Simulation summary

Task: estimate the r²SCAN+U result for MnBa2TeO6 [Fm-3m].
Answer: bulk modulus 128 GPa

Task: estimate the r2SCAN result for CuPd4Sc5 [P4/mmm].
Answer: bulk modulus 116 GPa

Q: What does r2SCAN give for Ga3Ni2Y2 [C2/m]?
A: The bulk modulus is 101 GPa.

Q: What does r2SCAN give for RuK2Rb2O4 [C2/m]?
A: The bulk modulus is 35 GPa.

Task: estimate the r²SCAN+rVV10 result for RhNiSr6 [C2/m].
Answer: bulk modulus 17 GPa

Task: estimate the r2SCAN result for Pd5In6 [Immm].
Answer: bulk modulus 116 GPa

Task: estimate the r2SCAN result for RhInSr2O6 [P21/c].
Answer: bulk modulus 153 GPa

Q: What does r²SCAN+U give for barium hexaferrite (Fe12BaO19)?
A: The bulk modulus is 182 GPa.

Q: What does r2SCAN give for Ga3CuP2Se2 [P-4m2]?
A: The bulk modulus is 78 GPa.

Task: estimate the r2SCAN result for Ga5NiLa3 [P-62m].
Answer: bulk modulus 66 GPa

Q: What does r²SCAN+U give for Cr2MgO4 [Fd-3m]?
A: The bulk modulus is 187 GPa.
Experimentally, Cr2MgO4 (Fd-3m) has a bulk modulus of 182.5 GPa (normal spinel, literature compression study).

Q: What does r2SCAN give for Mg3Ag4Ga [R-3m]?
A: The bulk modulus is 77 GPa.

Task: estimate the r2SCAN result for Al13Zn3 [Amm2].
Answer: bulk modulus 91 GPa

Task: estimate the r2SCAN result for Rh2AgS4 [Fd-3m].
Answer: bulk modulus 108 GPa

Q: What does r²SCAN+U give for Mn2Al4Si5O18 [Cccm]?
A: The bulk modulus is 135 GPa.

Task: estimate the r2SCAN result for Ir3HfSc2 [P4/mmm].
Answer: bulk modulus 181 GPa

Task: estimate the r2SCAN result for Mo4W2Nb2Ta [C2/m].
Answer: bulk modulus 252 GPa

Task: estimate the r2SCAN result for Sc3AsS [Pnma].
Answer: bulk modulus 88 GPa

Task: estimate the r²SCAN+rVV10 result for Mo2CrSe2S4 [R3m].
Answer: bulk modulus 51 GPa

Q: What does r²SCAN+U give for Na3Ce2C4O12F [P63/mmc]?
A: The bulk modulus is 84 GPa.

Task: estimate the r2SCAN result for ZnAg2La3 [P4/mmm].
Answer: bulk modulus 53 GPa

Q: What does r2SCAN give for NbTa2TiC4 [P2/m]?
A: The bulk modulus is 312 GPa.

Task: estimate the r2SCAN result for InCu2La2 [P4/mbm].
Answer: bulk modulus 62 GPa

Q: What does r2SCAN give for Sc3PS2 [P-3m1]?
A: The bulk modulus is 103 GPa.

Task: estimate the r2SCAN result for Al3Mn4Ti [P4/mmm].
Answer: bulk modulus 91 GPa

Q: What does r2SCAN give for AlCoTa4 [P4/mcc]?
A: The bulk modulus is 202 GPa.

Task: estimate the r2SCAN result for InAuLa2 [Fm-3m].
Answer: bulk modulus 57 GPa

Q: What does r2SCAN give for RuLa2Ca [P21/m]?
A: The bulk modulus is 26 GPa.

Q: What does r2SCAN give for PdCa4N2 [Cmcm]?
A: The bulk modulus is 66 GPa.

Task: estimate the r2SCAN result for Rh3TbB2 [P6/mmm].
Answer: bulk modulus 227 GPa

Task: estimate the r2SCAN result for Ru5Nb2YB2 [Cmmm].
Answer: bulk modulus 244 GPa

Task: estimate the r2SCAN result for TlHPO3 [P21/c].
Answer: bulk modulus 20 GPa